YAgSSe [P21], at 2 GPa
functional: mTASK
computed bandgap: 2.13 eV

K₂AlGaS₄ [C2]
functional: r2SCAN
computed bandgap: 3.67 eV

MnP-type MoAs [Pnma], +0.75% uniaxial strain parallel to [010]
functional: HSE06
computed bandgap: 0.00 eV

LiHfPd₂ [Fm3̄m], at the lattice parameters of MgHfPd₂
functional: SCAN
computed bandgap: 0.00 eV

TiPtS₂Se₂ [Pm]
functional: HSE12s
computed bandgap: 0.90 eV

SnGa₄S₇ [Pc], ε_biax = +2% in the (001) plane
functional: GLLB-SC
computed bandgap: 3.38 eV
lab value: unstrained SnGa4S7 (Pc): band gap 3.1 eV

SrPbHf2O6 [Pmma], Pmma order with 33% unlike pairs
functional: PBE0
computed bandgap: 5.38 eV

MoPt₄Se₁₀ [C2/m]
functional: MVS
computed bandgap: 0.00 eV